Calculated properties

Task: estimate the PBEsol result for wurtzite boron nitride.
Answer: average volume per atom 5.9 Å3/atom
As measured, BN (F-43m) has a volume of 5.91 Å³/atom (diffraction).

Task: estimate the PET-OMat-S (machine-learned potential) result for ZrTaCN in P3m1 (remark: without LO-TO splitting).
Answer: highest optical phonon frequency at Γ 704 1/cm

Task: estimate the PBE+D3(BJ) result for zinc blende boron monophosphide in F$\bar{4}$3m (-4.5% biaxial strain in the (111) plane, other dimensions held).
Answer: calculated band gap 0.81 eV
In the lab, unstrained BP (F-43m) shows a band gap of 2.1 eV.

Q: What does WC give for Li$_2$CAs$_2$ in I4/mmm?
A: The formation energy is 0.28 eV atom⁻¹.

Q: What does PBEsol give for K2NiF4-type Cs2CdCl4 in I4/mmm?
A: The average volume per atom is 32.8 Å3/atom.
Experimentally, Cs2CdCl4 (I4/mmm) has a volume of 33.36 Å³/atom (diffraction).

Task: estimate the PBEsol result for rock-salt PbSe in Fm-3m.
Answer: arithmetic mean of the Voigt and Reuss shear moduli 30.31 GPa, Young's modulus (Voigt–Reuss–Hill average) 76.57 GPa, elastic stiffness coefficient c$_{11}$ 138.5 GPa, elastic stiffness coefficient c$_{12}$ 11.55 GPa and elastic stiffness coefficient c$_{44}$ 17.54 GPa
In the lab, it shows a shear modulus of 25.3 GPa (rock salt, ultrasonic sound velocity), a Young's modulus of 65.2 GPa (300 K, ultrasonic pulse-echo), a C11 of 124 GPa (cubic), a C12 of 19.8 GPa (rock salt, 195.8 K) and a C44 of 16 GPa (cubic).

Q: What does HSE06@PBE give for RbLaO$_2$ in R$\bar{3}$m (at 5 GPa)?
A: The calculated smallest direct gap is 4.759 eV.

Q: What does PBEsol give for half-Heusler LuNiSb in F$\bar{4}$3m (remark: without LO-TO splitting)?
A: The highest optical phonon frequency at Γ is 196 1/cm.

Q: What does PBEsol give for Pb$_2$ZnSe$_2$Te in I4/mmm (remark: without LO-TO splitting)?
A: The highest optical phonon frequency at Γ is 156 1/cm.

Q: What does PBEsol give for B2 AgCd?
A: The elastic stiffness coefficient c$_{44}$ is 58.62 GPa and the ν$_{VRH}$ is 0.399.

Task: estimate the PET-OMAD-S (machine-learned potential) result for TiTaNbC$_3$ in I4mm.
Answer: average volume per atom 10.6 Å3/atom

Task: estimate the r2SCAN result for Pt$_2$GeSi in P4/mmm.
Answer: average volume per atom 15.5 Å3/atom

Q: What does PBEsol give for calcium dihydride in Fm$\bar{3}$m?
A: The density is 1.808 g/cm^3, the avg. NN distance r$_{NN}$ is 2.324 angstrom, the a-axis lattice constant is 5.368 angstrom and the mean distance between the hydrogen site and the 4 closest atoms is 2.324 angstrom.
Experiment gives CaH2 (Pnma) a density of 1.9 g/cm³ (298 K).

Q: What does PBE+D3(BJ) give for B$_2$NP in Amm2?
A: The arithmetic mean of the Voigt and Reuss shear moduli is 79.12 GPa, the Young's modulus (Voigt–Reuss–Hill average) is 204.4 GPa, the ν$_{VRH}$ is 0.292, the polycrystalline P-wave velocity is 10.09 km/s and the S-wave velocity of the polycrystalline material is 5.472 km/s.

Q: What does r2SCAN give for Si2N2O in Cmc21 (at 8 GPa)?
A: The effective mass of electrons is 0.46 mₑ.

Task: estimate the AM05 result for Ta$_2$RuCu in I4/mmm.
Answer: calculated band gap 0.00 eV

Q: What does SevenNet-l3i5 (machine-learned potential) give for palladium monoselenide in P6$_3$/mmc (remark: without LO-TO splitting)?
A: The highest optical phonon frequency at Γ is 125 1/cm.

Task: estimate the MEAM (force field) result for 2H-aluminium nitride (+2.4% biaxial strain in the (0001) plane, other dimensions held).
Answer: energy relative to the unstrained structure 18.69 meV atom⁻¹ and average in-plane normal stress (+ tensile, − compressive) 11.19 GPa

Task: estimate the PW91 result for delta-AuSn in P63/mmc (+0.8% biaxial strain in the (11-20) plane).
Answer: electronic density of states near the Fermi level (within about 0.2 eV) 0.346 states/eV per atom, Fermi velocity averaged over the Fermi surface 11.35 10⁵ m/s, energy relative to the unstrained structure 0.691 meV atom⁻¹ and average in-plane normal stress (+ tensile, − compressive) 0.625 GPa

Task: estimate the HSE06@PBE result for tetragonal silicon(IV) sulfide (-4.5% biaxial strain in the (001) plane, other dimensions held).
Answer: calculated smallest direct gap 3.486 eV

Task: estimate the PBEsol result for B2 MgPd (+2% biaxial strain in the (001) plane) (remark: doubtful).
Answer: Fermi velocity averaged over the Fermi surface 7.380 10⁵ m/s and energy relative to the unstrained structure -4.860 meV atom⁻¹

Task: estimate the PET-OMAD-S (machine-learned potential) result for rutile tin(IV) oxide.
Answer: arithmetic mean of the Voigt and Reuss shear moduli 61.71 GPa, Young's modulus (Voigt–Reuss–Hill average) 166.4 GPa, elastic stiffness coefficient c$_{11}$ 194.2 GPa, elastic stiffness coefficient c$_{12}$ 178.5 GPa, elastic stiffness coefficient c$_{13}$ 136.5 GPa and elastic stiffness coefficient c$_{33}$ 387.4 GPa
In the lab, SnO2 (P42/mnm) shows a shear modulus of 101.8 GPa (rutile), a Young's modulus of 263 GPa (298 K), a C11 of 261.7 GPa (cassiterite (rutile structure), 298 K), a C12 of 177.2 GPa (single crystal), a C13 of 156 GPa (single crystal, ultrasonic pulse superposition) and a C33 of 449.6 GPa (cassiterite (rutile structure), 298 K).

Q: What does r2SCAN give for alpha-germanium(II) telluride (+1.6% biaxial strain in the (0001) plane, other dimensions held)?
A: The effective mass of electrons is 0.23 mₑ.

Q: What does rSCAN give for Ga$_2$AlN$_3$ in P3m1?
A: The effective mass of electrons is 0.22 mₑ.

Q: What does PBEsol give for Zn2SO in P-4m2?
A: The arithmetic mean of the Voigt and Reuss shear moduli is 34.93 GPa, the Young's modulus (Voigt–Reuss–Hill average) is 94.19 GPa, the highest phonon frequency at q = 0 for the cell used in the calculation is 426.5 1/cm, the ν$_{VRH}$ is 0.348, the polycrystalline P-wave velocity is 5.539 km/s and the S-wave velocity of the polycrystalline material is 2.674 km/s.

Task: estimate the PET-OMAD-S (machine-learned potential) result for K$_8$SeS$_3$ in Pm$\bar{3}$m.
Answer: S-wave velocity of the polycrystalline material 2.243 km/s and Debye temperature from elastic constants 230.0 K

Q: What does PBEsol give for wurtzite zinc monoxide in P6$_3$mc (at 6 GPa)?
A: The average volume per atom is 11.4 Å3/atom.
In experiments on ZnO (P63mc) at ambient pressure, the volume is 11.90 Å³/atom (293 K, diffraction).

Q: What does PBE+D3(BJ) give for zinc-blende ZnSe in F-43m (at 0.5 GPa)?
A: The average volume per atom is 22.7 Å3/atom.
In the lab, ZnSe (F-43m) at ambient pressure shows a volume of 22.55 Å³/atom (diffraction).

Q: What does PBEsol give for ScGaPAs in P3m1?
A: The density is 3.777 g/cm^3, the avg. NN distance r$_{NN}$ is 2.433 angstrom, the a-axis lattice constant is 4.103 angstrom, the unit-cell parameter c is 6.652 angstrom and the mean distance between the scandium site and the 4 closest atoms is 2.543 angstrom.

Q: What does PBEsol give for MoAl$_3$ in Pm$\bar{3}$m?
A: The average volume per atom is 14.9 Å3/atom.
Measurements on MoAl3 (Cm) find a volume of 15.11 Å³/atom (diffraction).

Q: What does WC give for Mo$_2$PtCu in P4mm?
A: The electronic density of states near the Fermi level (within about 0.2 eV) is 0.749 states/eV per atom and the Fermi velocity averaged over the Fermi surface is 2.760 10⁵ m/s.

Task: estimate the PBE+D3(BJ) result for rutile magnesium difluoride in P4$_2$/mnm.
Answer: average volume per atom 11.0 Å3/atom
Experiment gives it a volume of 10.87 Å³/atom (diffraction).